[PBE+D3(BJ)] W3MoS3Se5 (space group Cm, monoclinic), -0.8% biaxial strain in the (100) plane: strain-induced change in total energy = 2.042 meV atom⁻¹, avg. in-plane stress (+ = tension) = -2.084 GPa
[PBE] Sc3Al2N5 (space group R-3m), +2.4% biaxial strain in the (0001) plane: electron effective mass m* = 0.35 m_e
[PBEsol] LaNi3 (space group R-3m, rhombohedral), -1% biaxial strain in the (0001) plane: calculated VBM–CBM gap = 0.00 eV
[rigid-ion Morse (force field)] Mg4ZnO5 (space group I4/m, tetragonal), +1% biaxial strain in the (001) plane: V/N = 9.6 A^3/atom
[MACE-MPA-0 (machine-learned potential)] MnMoPAs (space group P3m1, trigonal) (remark: not the ground state): V/N = 14.2 A^3/atom
[PBEsol] Ni3Cu4 (space group I4/mmm, tetragonal): magnetic moment per atom = 0.11 μ_B/atom
[r2SCAN+D3(BJ)] La3Tl (space group Pm-3m, cubic): V/N = 31.8 A^3/atom [observed: volume 32.39 Å³/atom (diffraction)]
[PET-MAD-S 1.6 (machine-learned potential)] HfSSe, two-dimensional crystal, -1% biaxial strain in its plane: strain-induced change in total energy = 2.239 meV atom⁻¹, avg. in-plane σ2D (tension > 0) = -0.921 N/m
[SevenNet-l3i5 (machine-learned potential)] SnSi5C4Ge2 (space group Cm, monoclinic), +2.25% biaxial strain in the (010) plane: V/N = 15.0 A^3/atom
[PBE] Sr3CdFe2O6 (space group C2/m, monoclinic), -1.6% biaxial strain in the (100) plane: cell length a = 9.141 Å, unit cell dimension b = 5.698 Å, c = 6.652 Å, density = 5.659 g cm⁻³, nearest-neighbor distance averaged over all atoms = 2.112 Å, shortest Sr–neighbor distance in the first coordination shell = 2.628 Å
[GFN1-xTB (tight binding)] wurtzite SiGe (space group P63mc), -0.75% uniaxial strain along [1-100]: minimum optical phonon frequency ω_min at the Γ point (imaginary modes negative) = 62.25 1/cm
[PBE0@PBE] Mg2GeSiN4 (space group P21, monoclinic), +0.5% biaxial strain in the (010) plane: calculated VBM–CBM gap = 5.47 eV
[vdW-DF-cx] LuIn3 (space group Pm-3m, cubic), on the lattice of LaIn3 (remark: without LO-TO splitting): highest Γ-point phonon frequency = 108 1/cm
[SevenNet-l3i5 (machine-learned potential)] germanium disulfide, two-dimensional crystal, -0.8% biaxial strain in its plane (remark: without LO-TO splitting): highest Γ-point phonon frequency = 415 1/cm
[optB88-vdW] FeI3O9 (space group P63, hexagonal), +1.6% uniaxial strain along [0001] (remark: not the ground state; doubtful): calculated VBM–CBM gap = 0.80 eV [observed: unstrained FeI3O9 (P63): optical gap 2.1 eV (taken as an indirect gap, at an unstated temperature, by optical absorption)]
[BLYP] rhombohedral Bi (space group R-3m) (remark: doubtful: it relaxed to a cell whose proportions differ from the given one's by over 8%): calculated VBM–CBM gap = 0.00 eV [observed: smallest direct gap 0.01 eV (semimetal, gap at L point, approximate)]